Computed values

DFT (LDA) gives SnGeS₂Se₂ (Pm) (uniaxial [001] strain of +2.4%) a wavenumber of the lowest-lying optical phonon at the Brillouin zone centre (negative if imaginary) of 75.18 cm^-1. DFT-PBE gives NbReS₂Se₂ (R3m) (external pressure of 1 GPa) a DOS within ~0.2 eV of EF of 0.549 states/eV per atom. SCAN predicts that Hf₃WFe₈ (P3m1) has a DOS within ~0.4 eV of EF of 0.747 states/eV per atom, a spin polarization near the Fermi level of 7.34 % and a maximum spin magnetic moment on a single atom of 2.436 μ_B. PBE+D3(BJ) gives NbWSSe₃ (P3m1) (-1% biaxial strain parallel to (0001)) a theoretical VBM–CBM gap of 0.0 eV. DFT-r2SCAN predicts that K₆CoGe₂O₈ (P1̄) has a theoretical gap between occupied and unoccupied bands at the sampled k-points (may overestimate the band gap, reported as 0 below 0.1 eV) of 1.34 eV. revPBE+SOC gives TiTaNbCo₉ (P4mm) (+2.4% biaxial strain parallel to (001)) a DOS within ~0.4 eV of EF of 1.160 states/eV per atom. DFT-PBEsol gives Ca₃HgO₄ (P4/mmm) a wavenumber of the lowest-lying optical phonon at the Brillouin zone centre (negative if imaginary) of 74.19 cm^-1. DFT-r2SCAN gives TiVSi₂ (Pmmm) (applied [100]–[010] shear of +3.6%) a DOS within ~0.2 eV of EF of 0.635 states/eV per atom, a mean magnitude of the group velocity on the Fermi surface of 4.146 10⁵ m/s, an E_strain of 9.509 meV per atom and a shear stress component of 6.327 GPa. MACE-MPA-0+D3(BJ) (machine-learned potential) predicts that InGa2As3 (I-4m2) has a mean atomic volume of 25 A^3/atom. Experimentally, Cs2SnCl6 (Fm-3m) has a volume of 30.97 Å³/atom (diffraction). DFT-PBEsol predicts that vacancy-ordered double perovskite Cs2SnCl6 (Fm-3m) has a mean atomic volume of 31 A^3/atom. In the lab, Pb2SiO4 (C2) shows a volume of 16.01 Å³/atom (diffraction). DFT (LDA) predicts that Pb2SiO4 (I4/mmm) has a mean atomic volume of 12 A^3/atom. DFT-PBEsol predicts that W₃MoSe₄Te₄ (Pmm2) (uniaxial [001] strain of +1%) has a theoretical lowest direct band-gap energy E_dir of 0.791 eV. Experiment gives GeTe (R3m) an optical gap of 0.5 eV. DFT-HSE06 gives cubic germanium(II) telluride (Fm3̄m) a theoretical VBM–CBM gap of 0.3 eV. DFT-PBE predicts that IrCo₄Si₁₀ (I4/mmm) has a theoretical VBM–CBM gap of 0.0 eV. When unstrained CsMgCl3 (hexagonal, CsNiCl3 type, P63/mmc) is measured, a = 7.269, c = 6.187 Å (single crystal, X-ray diffraction) and the density is 3.07 g/cm³ (single crystal, directly measured density). DFT-PBE gives hexagonal CsMgCl3 (P63/mmc) (-3% biaxial strain in the (0001) plane) a lattice constant a of 7.211 Å, a lattice parameter c of 6.293 Å, a calculated density of 3.088 g/cm^3, an average nearest-neighbor distance of 2.733 Å, a min. Cl–1NN distance of 2.514 Å and a d_max from Cl to its first coordination shell of 2.514 Å. DFT-PBE gives Ga₂Al₂P₃As (Amm2) a d_max from Al to its first coordination shell of 2.439 Å. DFT-PBE predicts that FeCoPtNi5 (P4/mmm) (+1.2% uniaxial strain along [110]) has a DOS within ~0.2 eV of EF of 1.195 states/eV per atom, a spin polarization near the Fermi level of -68.75 %, a maximum spin magnetic moment on a single atom of 2.881 μ_B, an E_strain of 1.257 meV per atom and a stress along the uniaxial loading direction (positive for tension) of 2.874 GPa. MACE-MPA-0 (machine-learned potential) predicts that LaIn₃ (Pm3̄m) has an incompressibility of 48 GPa. When unstrained MnNi3 (Cu3Au type, Pm-3m) is measured, the saturation moment per atom is 1.1 μB (0 K, ordered state). DFT (LDA) predicts that MnNi3 (Pm-3m) (on the lattice of MnPt3) has a magnetic moment of 1.4 μB per atom. MACE-MPA-0 (machine-learned potential) predicts that InGa₂N₃ (C222₁) has a mean atomic volume of 13 A^3/atom. DFT-PBE predicts that a 2D sheet of plumbous bromide has an ionisation energy of 7.0 eV. r2SCAN+rVV10 predicts that ThSbTe (P4/nmm) (+1% biaxial strain in the (001) plane) has a DOS within ~0.2 eV of EF of 0.388 states/eV per atom. DFT (LDA) predicts that Ti₃NbC₄ (P4̄3m) (uniaxial [110] strain of -1%) has a calculated density of 4.631 g/cm^3, an average nearest-neighbor distance of 2.020 Å, a min. Ti–1NN distance of 2.017 Å, a d_max from Ti to its first coordination shell of 2.021 Å and an avg. transverse strain εT of 0.366 %. SCAN gives AlGa5N6 (Cm) (remark: doubtful: it includes the strain energy of another functional's geometry) a formation enthalpy of -0.7 eV atom⁻¹. PET-MAD-S 1.6 (machine-learned potential) predicts that PtNiGeSi (Pm) (-2.4% biaxial strain parallel to (001)) has an E_strain of 12.68 meV per atom and an avg. in-plane stress (+ = tension) of -6.038 GPa. MACE-MPA-0 (machine-learned potential) gives Ca₃BaO (Pm3̄m) a wavenumber of the lowest-lying optical phonon at the Brillouin zone centre (negative if imaginary) of -150.7 cm^-1. In the lab, LaAlO3 (R-3c) shows a band gap of 5.6 eV (single crystal, optical measurement). PBE0@PBE predicts that rhombohedral lanthanum aluminium oxide has a theoretical VBM–CBM gap of 6.7 eV. PBE+D3(BJ) gives HfSeTe (P6̄m2) a mean atomic volume of 26 A^3/atom. In the lab, Sn3N4 (Fd-3m) shows a density of 7.42 g/cm³ (γ, spinel) and a = 9.037 Å (powder, neutron diffraction). DFT-PBE predicts that spinel Sn3N4 (Fd-3m) has a calculated density of 7.166 g/cm^3, an average nearest-neighbor distance of 2.147 Å, a lattice constant a of 9.142 Å and a mean first-shell distance at the Sn site of 2.185 Å. PBE+D3(BJ) gives Hf₂TaS₃Se₃ (P3m1) (-3.6% biaxial strain parallel to (0001)) a lattice constant a of 3.442 Å, a lattice parameter c of 18.00 Å, a calculated density of 7.830 g/cm^3, an average nearest-neighbor distance of 2.535 Å, a min. Se–1NN distance of 2.604 Å and a d_max from Se to its first coordination shell of 2.636 Å. DFT (LDA) gives hafnium diboride (P6/mmm) (cell parameters taken from AlB₂) (remark: without LO-TO splitting) a highest Γ-point phonon frequency of 995 cm^-1. DFT-PBEsol gives bismuth antimonate (P2₁/c) (-3% biaxial strain parallel to (001)) an E_strain of 8.960 meV per atom and an avg. in-plane stress (+ = tension) of -1.620 GPa.